Q: What does GGA-PBEsol give for Sc2Ti2ReIn [P4/mmm]?
A: The formation energy is -0.2 eV atom⁻¹.

Q: What does HSE06+D3 give for MoTe2 [P63/mmc]?
A: The formation energy is -0.3 eV atom⁻¹.
Experimentally, MoTe2 (P21/m) has a formation enthalpy of -84 kJ/mol (powder, 298.15 K, quoted from O'Hare and Hope).

Task: estimate the r2SCAN meta-GGA result for Cu2MgO4 [Pbcm].
Answer: formation energy -1.3 eV atom⁻¹

Q: What does r2SCAN meta-GGA give for Ca2AgO3 [Immm]?
A: The formation energy is -2.1 eV atom⁻¹.

Task: estimate the r2SCAN meta-GGA result for Na2B4O7 [I41cd].
Answer: formation energy -2.5 eV atom⁻¹
In experiments on Na2B4O7 (phase not stated), the formation enthalpy is -3291.1 kJ/mol (298 K).

Q: What does r2SCAN meta-GGA give for K4HgGa12Sb4P6 [I-43m]?
A: The formation energy is -0.4 eV atom⁻¹.

Task: estimate the HSE06 hybrid DFT result for calcite-type ScBO3 [R-3c].
Answer: formation energy -3.2 eV atom⁻¹

Task: estimate the r²SCAN+U result for Co2V2O7 [P21/c].
Answer: formation energy -2.0 eV atom⁻¹

Q: What does r2SCAN meta-GGA give for Zr5Zn4 [I4/mmm]?
A: The formation energy is -0.3 eV atom⁻¹.

Task: estimate the r2SCAN meta-GGA result for HgZn10Pb [I41/amd].
Answer: formation energy 0.0 eV atom⁻¹

Task: estimate the r²SCAN+rVV10 result for W2Si3As3SeS3 [P-6].
Answer: formation energy -0.5 eV atom⁻¹

Task: estimate the r2SCAN meta-GGA result for NaCd12In [P-6].
Answer: formation energy 0.0 eV atom⁻¹

Q: What does r²SCANh give for BiScS3 [Pnma]?
A: The formation energy is -1.3 eV atom⁻¹.

Task: estimate the r2SCAN meta-GGA result for VFeB3 [Cmcm].
Answer: formation energy -0.6 eV atom⁻¹

Q: What does r2SCAN meta-GGA give for OsTc7N4 [R3m]?
A: The formation energy is -0.1 eV atom⁻¹.

Q: What does r²SCAN+rVV10 give for Zn6As2Se3 [I-4m2]?
A: The formation energy is -0.5 eV atom⁻¹.

Task: estimate the r2SCAN meta-GGA result for Be2Ge3O8 [Pmn21].
Answer: formation energy -2.1 eV atom⁻¹

Task: estimate the r2SCAN meta-GGA result for Ta10Ga5GeC2 [Pmma].
Answer: formation energy -0.5 eV atom⁻¹

Task: estimate the r2SCAN meta-GGA result for VOF3 [I41/a].
Answer: formation energy -2.9 eV atom⁻¹

Q: What does r2SCAN meta-GGA give for SrIr2Sb2 [P4/nmm]?
A: The formation energy is -0.6 eV atom⁻¹.

Task: estimate the HSE06 hybrid DFT result for BaB2C8 [C2/c].
Answer: formation energy -0.2 eV atom⁻¹

Q: What does r²SCAN+rVV10 give for Sc2GaAl5 [P4/mmm]?
A: The formation energy is -0.5 eV atom⁻¹.

Task: estimate the r2SCAN meta-GGA result for wurtzite LiCl.
Answer: formation energy -2.1 eV atom⁻¹
Experiment gives LiCl (cubic, Fm-3m) a formation enthalpy of -408 kJ/mol.

Q: What does r²SCAN+rVV10 give for In4Bi3 [I-43d]?
A: The formation energy is 0.0 eV atom⁻¹.

Q: What does r²SCAN+U give for Nb11VO12 [I4/mmm]?
A: The formation energy is -2.3 eV atom⁻¹.

Q: What does r2SCAN meta-GGA give for Mg4Ga2SiB2 [P-6m2]?
A: The formation energy is 0.0 eV atom⁻¹.

Q: What does r²SCAN+rVV10 give for Ba2PdTiO5 [P4/mmm]?
A: The formation energy is -2.8 eV atom⁻¹.

Task: estimate the r2SCAN meta-GGA result for Ba2PbTiO6 [Fm-3m].
Answer: formation energy -2.7 eV atom⁻¹

Q: What does HSE06 hybrid DFT give for Cu4Si5S8 [I-4m2]?
A: The formation energy is -0.5 eV atom⁻¹.

Task: estimate the r2SCAN meta-GGA result for Mg5Ag2Sb4 [P-42m].
Answer: formation energy -0.3 eV atom⁻¹

Q: What does r²SCAN+rVV10 give for Rb2HgGe [Cmcm]?
A: The formation energy is -0.2 eV atom⁻¹.

Q: What does r2SCAN meta-GGA give for WReB4 [P-6m2]?
A: The formation energy is -0.4 eV atom⁻¹.